| compound | space group | case | theory | result | expt. |
|---|---|---|---|---|---|
| Ag1 Mo2 O12 P3 | C2 | (100) surface, on: anion | r2SCAN+U | H adsorption energy at an anion site -1.60 eV | - |
| P2 Si7 Zn1 | I-4m2 | - | r2SCAN meta-GGA | total magnetic moment per atom 0.0 μB/atom | - |
| Be2 Cd1 Hg1 Se4 | I-4 | - | r2SCAN+rVV10 | E_f -0.7 eV/atom | - |
| Os3Ir | P63/mmc | - | r2SCAN meta-GGA | cell volume per atom 14 A^3/atom | - |
| cadmium cyanamide (CdCN2) | R-3m | - | r2SCAN meta-GGA | total magnetic moment per atom 0.0 μB/atom | - |
| Cu1 Ir2 O6 | P321 | (10-10) surface | r2SCAN meta-GGA | γ_surf 1.4 J m⁻² | - |
| copper(I) vanadate (Cu3VO4) | I-42m | - | r2SCAN meta-GGA | density ρ 5.53 g/cm^3; energy relative to the most stable decomposition products 53 meV atom⁻¹; crystal binding energy relative to isolated atoms 4.81 eV/atom | - |
| Ca2 O4 Ti1 | Pbam | - | r2SCAN meta-GGA | cell volume per atom 12 A^3/atom | - |
| Ca4 Sb1 Se3 | Immm | - | r2SCAN+rVV10 | cell volume per atom 27 A^3/atom | - |
| Sc2HfTe2 | I4/mmm | - | r2SCAN+rVV10 | total magnetic moment per atom 0.0 μB/atom | - |
| fluorite-type strontium fluoride | - | - | a fit to the RPA's screening (on r2SCAN's bands) | screening parameter 1.46 Å⁻¹ | - |
| ZrWGe4 | P6422 | (10-12) surface | r2SCAN meta-GGA | E_vac − EF 4.6 eV | - |
| Cu1 In2 Na1 Te5 Zn1 | P212121 | - | r2SCAN meta-GGA | modulus of rigidity (G) 17 GPa; elastic modulus (E) 43 GPa | - |
| L12 Pd3Pb | - | (111) surface | r2SCAN meta-GGA | γ_surf 1.1 J m⁻² | - |
| K1 O16 Pb14 Ru1 | P4mm | (102) surface | r2SCAN+rVV10 | γ_surf 0.5 J m⁻² | - |
| Hf8 N1 | P2/m | - | r2SCAN meta-GGA | maximum zone-center phonon frequency without the nonanalytic correction 535 cm⁻¹ | - |
| Al1 Li4 N6 Si1 Sr2 Y1 | Cm | - | an estimate of Ce³⁺'s light (r2SCAN+U ΔSCF and a learned potential's force constants, scaled to measurement) | estimated Ce³⁺ 5d→4f emission energy 1.90 eV | - |
| Ba2 O6 U1 Zn1 | Fm-3m | (100) surface | r2SCAN meta-GGA | γ_surf 1.0 J m⁻² | - |
| Ge4Te3Se | R3m | - | HSEsol | cell volume per atom 26 A^3/atom | - |
| chalcopyrite Ga0.5Al0.5As | I-42d | interstitial H atom (H_i) | the study of a defect (r2SCAN, against HSE06's band edges) | defect formation energy (DFE) with EF at the center of the band gap, under defect-favoring growth conditions 1.88 eV | - |
| ordered W0.75Mo0.25Al2 | C222 | - | r2SCAN meta-GGA | current spin polarisation (positive for majority spin) 0.00 %; minimum plasma frequency over all directions 3.22 eV; ħω_p (largest principal component) 3.55 eV; product of bulk resistivity and electron mean free path 18.2 10⁻¹⁶ Ω m²; resistivity–mean free path product along the most favorable axis 17.0 10⁻¹⁶ Ω m²; ρ × λ (worst-case axis) 20.1 10⁻¹⁶ Ω m² | - |
| As1 Co1 Ta1 | Pnma | - | r2SCAN meta-GGA | density ρ 12.64 g/cm^3; energy relative to the most stable decomposition products 64 meV atom⁻¹; crystal binding energy relative to isolated atoms 5.56 eV/atom; density of states at the Fermi energy 0.40 per eV per atom | - |
| zircon-type calcium chromate | - | - | r2SCAN meta-GGA | modulus of rigidity (G) 31 GPa; elastic modulus (E) 83 GPa | - |
| H3 Li1 O6 Sn2 | Cm | - | r2SCAN+rVV10 | total magnetic moment per atom 0.0 μB/atom | - |
| Ga4 K1 Pt3 | P4/mmm | - | r2SCAN meta-GGA | total magnetic moment per atom 0.0 μB/atom | - |
| Au4 Ni1 Pd4 Ta1 | Cmmm | - | DFT (PBEsol) | calculated energy gap 0.0 eV | - |
| Ga2 Lu3 O18 Sc1 Sr9 | P-3 | (11-20) surface | r2SCAN meta-GGA | VBM depth below vacuum 3.8 eV | - |
| C1 S1 Ta2 | P3m1 | (0001) surface | r2SCAN meta-GGA | γ_surf 0.1 J m⁻² | - |
| Hg1 Mo3 Pd1 Ta1 | P2/m | - | r2SCAN meta-GGA | cell volume per atom 17 A^3/atom | - |
| niobium arsenide (NbAs) | I41md | - | r2SCAN meta-GGA | incompressibility 172 GPa | bulk modulus 180 GPa (tetragonal, high-pressure XRD) |
| BaSb2O6 | P-31m | start: r²SCAN | GW (G0W0@r2SCAN) | calculated energy gap 5.6 eV | - |
| Hg2Nb2O7 pyrochlore | - | - | r2SCAN+rVV10 | density ρ 8.14 g/cm^3; energy relative to the most stable decomposition products -18 meV atom⁻¹; crystal binding energy relative to isolated atoms 5.23 eV/atom | - |